Computed values

According to PBE, the zirconium(IV) sulfide(001) surface in P2$_{1}$/c, #14 (15.6 Å film) has a valence band maximum below the vacuum level of 5.41 eV. When ZrS2 (P-3m1) is measured, the ionisation energy is 6.9 eV (single crystal, (001) face, photoemission threshold). According to PBE, hexagonal vanadium diboride has a volumetric mass density of 5.117 g/cm3, a nearest-neighbor distance averaged over all atoms of 1.920 Å and a V–neighbour distance averaged over the 12 closest atoms of 2.299 Å. As measured, it has a density of 5.07 g/cm³ (hexagonal, theoretical (X-ray) density). At the GLLB-SC level, the Si$_{3}$GeSn$_{2}$(100) surface in I-4m2, #119 (6.2 Å film, hydrogen-capped) shows a computed band gap E$_{g}$ of 1.63 eV. According to PBEsol, the (010) surface of TiGeO4 in Cmmm (12.9 Å film) has a valence band maximum below the vacuum level of 7.79 eV.